{"compound": "ScAlO3 (scandium aluminum oxide)", "space_group": "R32", "method": "HSE", "calculated band gap [eV]": 6.38}
{"compound": "Nb2Se2STe", "system": "nanosheet, in-plane uniaxial ε = +2%, ⊥ shortest lattice translation", "method": "r²SCAN", "remark": "doubtful", "work function Φ [eV]": 5.37}
{"compound": "SnWS4 (tin tungsten sulfide)", "space_group": "P-6m2", "method": "HSE", "remark": "doubtful: the step to a band edge, which was taken from another method's bands, may not hold here", "calculated smallest direct gap [eV]": 1.750}
{"compound": "epsilon-Bi2O3", "system": "+1% biaxial strain in (100), no Poisson relaxation", "method": "PBE+D3", "strain energy [meV/atom]": 1.076, "mean in-plane stress (negative in compression) [GPa]": 0.908}
{"compound": "Al2PAs", "space_group": "R3m", "system": "-1.2% biaxial strain in the (0001) plane", "method": "GGA-PBEsol", "strain energy [meV/atom]": 3.432, "mean in-plane stress (negative in compression) [GPa]": -2.143}
{"compound": "Hf2Ta5N7 (hafnium tantalum nitride)", "space_group": "C2/m", "method": "PET-OMAD-S (machine-learned potential)", "minimum optical phonon frequency ω_min at the Γ point (imaginary modes negative) [1/cm]": -127.4}
{"compound": "TiNb2CN2", "space_group": "P3m1", "system": "+2.4% axial strain in the [11-20] direction", "method": "SevenNet-l3i5 (machine-learned potential)", "average volume per atom [Å³ per atom]": 10.8}
{"compound": "ZnPbAl", "space_group": "P4mm", "method": "revTPSS", "remark": "doubtful", "electronic DOS in a window of about ±0.2 eV centered on the Fermi energy [states/eV per atom]": 0.442, "⟨vF⟩ [10⁵ m/s]": 10.01}
{"compound": "GeSi5", "space_group": "Pmma", "system": "at 4.5 GPa", "method": "GGA-PBE", "remark": "doubtful", "electron effective mass m* [m_e]": 0.26}
{"compound": "ZnO (zinc oxide)", "method": "PET-MAD-S 1.6 (machine-learned potential)", "average volume per atom [Å³ per atom]": 11.8, "experiment": "volume = 11.80 Å³/atom (diffraction)"}
{"compound": "Fe13Co3", "space_group": "P4/mmm", "method": "GGA-PBE", "net magnetization [μB per atom]": 2.23}
{"compound": "Cd2SbCl", "space_group": "R-3m", "method": "PET-OMat-S (machine-learned potential)", "remark": "without LO-TO splitting", "highest phonon wavenumber at q = 0 (without LO–TO splitting) [1/cm]": 122}